Calculated properties

tetragonal IrPt4 (I4/m, #87); HSEsol; volume per atom 14.6 Å³/atom
Fr2NaTlF6 (Fm-3m); PET-MAD-S 1.6 (machine-learned potential); bulk modulus B0 46 GPa
rhombohedral ordered Hg0.6Zn0.4S0.8Te0.2 (R3m, #160); Stillinger-Weber (force field); polycrystalline shear modulus in the Voigt-Reuss-Hill approximation 27.67 GPa; Hill-averaged Young's modulus 74.48 GPa; stiffness matrix element C11 129.1 GPa; stiffness matrix element C12 65.05 GPa; stiffness matrix element C13 55.73 GPa; stiffness matrix element C33 115.7 GPa
rhombohedral ordered Mg0.25Hg0.5Zn0.25Te (R3m, #160); PET-OMAD-S (machine-learned potential); heat of formation -0.36 eV per atom
monoclinic Sn2Si3C3 (Pm, #6); DFT-r2SCAN; frequency of the lowest Γ-point optical mode (negative values denote imaginary frequencies) 81.64 cm^-1
rhombohedral HfSn2S6 (R-3, #148), at 1.5 GPa; optB86b-vdW; volume per atom 22.0 Å³/atom
trigonal Pd3AgCu2 (P-3m1, #164); DFT-HSE06; calculated bandgap energy 0.00 eV
Ga2SbBi (P-4m2); DFT-HSE06; volume per atom 30.4 Å³/atom
hexagonal BaSi2 (P6/mmm, #191); DFT-HSE06 (remark: doubtful: it includes the strain energy of another functional's geometry); energy relative to the P-3m1 phase 38.21 meV/atom
AgGeP2 (I-42d); DFT-HSE06; calculated bandgap energy 0.00 eV
orthorhombic In2NP (Pmc2_1, #26); MACE-MPA-0 (machine-learned potential); heat of formation -0.02 eV per atom
Mg4IrCu (I422); DFT-PBEsol; volume per atom 17.9 Å³/atom
tetragonal Sc3Si2 (P4/mbm, #127); r2SCAN+SOC; density of states within about 0.2 eV of the Fermi energy 0.931 states/eV per atom
orthorhombic SiH3I (Pmn2_1, #31); HSE06+D3; volume per atom 22.0 Å³/atom; vs experiment: SiH3I (P21/c): volume = 19.59 Å³/atom (diffraction)
monoclinic ordered Hf1.5Ti1.5MoGa2 (C2/m, #12); DFT-HSE06; volume per atom 17.0 Å³/atom
orthorhombic In2AlBAs4 (Amm2, #38); N12; volume per atom 22.5 Å³/atom
tetragonal Nb3CrMo4 (P4/mmm, #123); DFT-HSE06; frequency of the lowest Γ-point optical mode (negative values denote imaginary frequencies) 62.09 cm^-1
B2 PdCu (Pm-3m), -1.5% biaxial strain in the (111) plane; DFT-r2SCAN; volume per atom 13.0 Å³/atom; vs experiment: unstrained PdCu (Pm-3m): volume = 13.34 Å³/atom (diffraction)
LiHg2BSe4 (I-4); PBE0 (remark: without LO-TO splitting); highest Γ-point phonon frequency 586 cm^-1
trigonal ordered Ga0.5Al0.5As (P3m1, #156); DFT-r2SCAN (remark: without LO-TO splitting); highest Γ-point phonon frequency 360 cm^-1
orthorhombic ordered Ta2W0.5Mo0.5Ru (Amm2, #38); AM05; density of states within about 0.2 eV of the Fermi energy 0.337 states/eV per atom
monoclinic BaMgPO4F (C2/c, #15); DFT-r2SCAN; theoretical density 4.289 g cm⁻³; average nearest-neighbor distance 1.761 Å; unit cell dimension a 6.893 Å; cell parameter along the b axis 9.270 Å; cell length c 7.131 Å; conventional unit-cell parameter β 110.5 deg
B19 TiPt (Pmma); PET-OMat-S (machine-learned potential); heat of formation -0.94 eV per atom
trigonal GeS2 (P3_121, #152), biaxial ε∥ = +1.5%, (0001) plane; HISS; volume per atom 23.5 Å³/atom; vs experiment: unstrained GeS2 (I-42d): volume = 22.88 Å³/atom (diffraction)